DFT results

Compound  Space group  Case  experimental value  Functional  Result
InAl3P4  Cm  -  -  HSE06  unit-cell parameter a 14.61 Å; unit-cell parameter b 3.937 Å; length of lattice vector c 6.819 Å; D_calc 3.057 g/cm3; average nearest-neighbor distance 2.388 Å; angle between the a and c axes of the conventional cell 117.7 degrees
BN  P-6m2  -  BN (F-43m): volume 5.91 Å³/atom (diffraction)  r2SCAN+rVV10  mean atomic volume 8.7 Å3/atom
Ti5Ru4Ga  P4/mmm  neutral missing Ru atom (site 2 of 2), 40-site supercell  -  r2SCAN-L  density of states within about 0.4 eV of the Fermi energy 0.514 states/eV per atom
HfTi3Ni2Si4  Amm2  -  -  HISS  density of states within about 0.4 eV of the Fermi energy 0.313 states/eV per atom; mixing enthalpy with respect to P4/mbm Ti2NiSi2 and P4/mbm Hf2NiSi2 5.576 meV atom⁻¹